tetragonal Sr2CdGe2OS6 (#113)
functional: revTPSS
calculated minimum vertical gap between the valence and conduction bands: 2.61 eV
expt.: band gap 2.95 eV (optical)

α-copper indium diselenide
functional: r2SCAN+D4
elastic stiffness coefficient c33: 82.5 GPa
elastic stiffness coefficient c44: 33.5 GPa
elastic stiffness coefficient c66: 33.0 GPa

triclinic Ba2B10O17 (#2)
functional: rev-vdW-DF2
calculated minimum vertical gap between the valence and conduction bands: 5.85 eV

tetragonal Hf2Au (#139)
functional: PBE+D3
volume per atom: 20 Å³ per atom
expt.: volume 20.19 Å³/atom (diffraction)

α-copper(I) azide
functional: HSEsol
volume per atom: 14 Å³ per atom

trigonal STGS (#150)
functional: r2SCANh
a: 8.289 Å
cell length c: 5.069 Å
expt.: a = 8.293, c = 5.077 Å (single crystal, single-crystal X-ray diffraction)

cubic BaZrO3 (Pm-3m)
functional: DFT (r2SCAN)
remark: of the electrons alone, at long wavelengths
refr. index: 2.12
birefringence: 0.000

orthorhombic osmium diantimonide (#58)
functional: rev-vdW-DF2
volume per atom: 22 Å³ per atom
expt.: volume 21.24 Å³/atom (298 K, diffraction)

perovskite terbium manganite
functional: DFT (PBE)
remark: 4f levels left out
calculated minimum vertical gap between the valence and conduction bands: 0.84 eV
expt.: smallest direct gap 1.7 eV (single crystal, 295 K, ellipsometry)

paramelaconite (Cu4O3)
functional: revPBE
a: 5.989 Å
cell length c: 9.912 Å
expt.: a = 5.84, c = 9.93 Å (paramelaconite, tetragonal)

tetragonal RhSn2 (#140)
functional: HSEsol
E_f: -0.6 eV atom⁻¹

chalcopyrite cadmium silicon phosphide
functional: revTPSS
elastic stiffness coefficient c33: 98.5 GPa
elastic stiffness coefficient c44: 50.7 GPa
elastic stiffness coefficient c66: 47.3 GPa

MoI2 (Cmce)
functional: RPBE
remark: it relaxed far from the starting structure
E_f: -0.4 eV atom⁻¹
expt.: formation enthalpy -105 kJ/mol

monoclinic hydrogen trititanate (#12)
functional: DFT (PBE)
a: 16.340 Å
b lattice parameter: 3.762 Å
cell length c: 9.528 Å
∠(a, c): 99.66 deg

alpha-MoO3 (Pnma)
functional: revPBE+D3
remark: D3 may have made this false
highest zone-center phonon frequency with LO-TO splitting: 1033 1/cm

manganese aluminate spinel
functional: BEEF-vdW
a: 8.293 Å
expt.: a = 8.271 Å (spinel)